First-principles data

In experiments on Mo5Si3 (I4/mcm), a = 9.59, c = 4.87 Å (D8m) and the density is 8.2 g/cm³ (D8m). Calculations on tetragonal Mo5Si3 (I4/mcm) with DFT-r2SCAN yield a unit-cell edge length a of 9.650 angstrom, a unit-cell parameter c of 4.895 angstrom, a calculated density of 8.217 g/cc, an average nearest-neighbor distance ⟨dNN⟩ of 2.508 angstrom, a minimum first-shell distance around Si of 2.448 angstrom and a longest Si bond length in the first coordination shell of 2.802 angstrom. Calculations on Ta4Os2NiPdSn4 (I-4, no. 82) with r²SCAN+rVV10 yield a CBM effective mass of 0.67 m_e. With DFT-PBEsol, we obtain for Ba2Pd2Al (Fdd2) an E_f of -0.57 eV atom⁻¹. With N12, we obtain for TaW2Ge (Ama2, no. 40) a volume per atom of 15.6 Å^3/atom. With DFT-PBEsol, we obtain for Fe3PtNi4 (C2/m, no. 12) ((010)-plane biaxial strain: -1.5%) a longest Fe bond length in the first coordination shell of 2.600 angstrom and a lattice strain Δd/d0 of the (010) planes of 1.932 %. Calculations on BaPt3Cu2 (P6/mmm, no. 191) (uniaxially strained by -2.4% along [0001]) with PET-OMAD-S (machine-learned potential) yield a volume per atom of 17.5 Å^3/atom. Calculations on Sr2Ni4Mg3Zn3 (Cmmm) with LAK (remark: doubtful: it includes the strain energy of another functional's geometry) yield an E_f of -0.07 eV atom⁻¹. Calculations on YZrFeGe2 (C2/m, no. 12) with MACE-MPA-0 (machine-learned potential) (remark: without LO-TO splitting) yield a maximum zone-center phonon frequency (no LO-TO splitting) of 287 1/cm. With DFT-PBEsol, we obtain for KPbTa2O6 (Fm-3m, no. 225) a lowest q = 0 optical phonon frequency ν_opt (minus sign if imaginary) of 31.93 1/cm. With PET-OMat-S (machine-learned potential), we obtain for BaYCu2Si2 (P-3m1, no. 164) a bulk elastic modulus of 61 GPa. Calculations on PbGe3O8 (C2/m) (+1.6% uniaxial strain along [010]) with SCAN yield a hole effective mass (harmonic mean over directions) of 1.446 m_e. Experimentally, Rb2WBr6 (Fm-3m) has a volume of 32.06 Å³/atom (diffraction). Calculations on Rb2WBr6 (Fm-3m, no. 225) with rVV10+U yield a volume per atom of 31.3 Å^3/atom. Calculations on ZnGeO3 ilmenite with DFT-PBEsol yield a volume per atom of 9.9 Å^3/atom. With DFT-PBEsol, we obtain for CrTe2 (Pnnm, no. 58) ((001)-plane biaxial strain: +1%) (remark: not the ground state) a longest Cr bond length in the first coordination shell of 2.645 angstrom and a lattice strain Δd/d0 of the (001) planes of -0.870 %. With TM, we obtain for V4WC4N (R-3m, no. 166) (with the lattice vectors of Ti4WC4N) a density of states within about 0.2 eV of the Fermi energy of 0.583 states/eV per atom. With DFT-HSE06, we obtain for Ba3MgTa2O9 (P-3m1) (remark: doubtful) a hole effective mass (harmonic mean over directions) of 1.247 m_e. With DFT-r2SCAN, we obtain for CeAuGe (P63mc, no. 186) ((11-20)-plane biaxial strain: -2.4%, cell clamped out of plane) (remark: doubtful: the average over energy may be far from the value at the Fermi level itself, and can even change the other way) a density of states within about 0.2 eV of the Fermi energy of 2.564 states/eV per atom. Calculations on In2GaSbN4 (Amm2) with DFT-PBEsol yield a theoretical bandgap of 0.00 eV. Experimentally, unstrained SeO2 (P42/mbc) has a refractive index of 1.76 (at 589 nm). With rev-vdW-DF2, we obtain for SeO2 (Pmc21) (+1% biaxial strain in the (010) plane) (remark: doubtful: it relaxed to a cell whose proportions differ from the given one's by over 8%) an optical absorption threshold at 10 per micron of 3.771 eV, a spectral reflectance at 589 nm of 16.50 %, an index of refraction n for 589 nm light of 2.368, an optical constant k at λ = 589 nm of 0.000, an index of refraction n for 193 nm light of 1.758 and an optical constant k at λ = 193 nm of 1.559. Calculations on MnCo2Ni9 (P4/mmm, no. 123) (under 4 GPa pressure) with LDA+SOC (remark: doubtful) yield a density of states within about 0.4 eV of the Fermi energy of 1.374 states/eV per atom. Calculations on AuSn4InSb4 (P2) with DFT-PBEsol yield a density of states within about 0.2 eV of the Fermi energy of 0.494 states/eV per atom. With DD-RSH-CAM, we obtain for C4H8I4Sn (P-421c, no. 114) a theoretical bandgap of 5.53 eV. Calculations on CaPdP (P63/mmc, no. 194) with DFT-PBEsol yield an E_f of -1.04 eV atom⁻¹. Calculations on Si2C3 (Imm2, no. 44) with DFT-r2SCAN yield a density of states within about 0.2 eV of the Fermi energy of 0.126 states/eV per atom. With vdW-DF-cx, we obtain for Mg4CuGa (I422, no. 97) a theoretical bandgap of 0.00 eV. Calculations on Hf4NbWN6 (Amm2) with DFT-r2SCAN yield a bulk elastic modulus of 296 GPa. With WC, we obtain for Np3Tl (Pm-3m) a magnetization M of 3.03 μB/atom. Calculations on Cd2SeTe (P3m1) (+3% biaxial strain in the (11-20) plane) with DFT-r2SCAN yield a strain energy of 11.37 meV/atom and an average in-plane normal stress (+ tensile, − compressive) of 2.033 GPa. With MACE-MPA-0 (machine-learned potential), we obtain for hexagonal TaSi2 (uniaxial [11-20] strain of +2%, laterally clamped) a strain energy of 8.053 meV/atom and a uniaxial stress (+ tensile, − compressive) of 8.749 GPa. With PBEsol+SOC, we obtain for Rb2O (Fm-3m, no. 225) (with the lattice vectors of K2O) a theoretical bandgap of 1.99 eV. With PET-OMat-S (machine-learned potential), we obtain for Cr5W2 (I4/mmm, no. 139) a volume per atom of 13.0 Å^3/atom. With EAM (force field), we obtain for Fe2Mo (P63/mmc, no. 194) ((11-20)-plane biaxial strain: +1.5%, cell clamped out of plane) a strain energy of 8.819 meV/atom and an average in-plane normal stress (+ tensile, − compressive) of 7.016 GPa.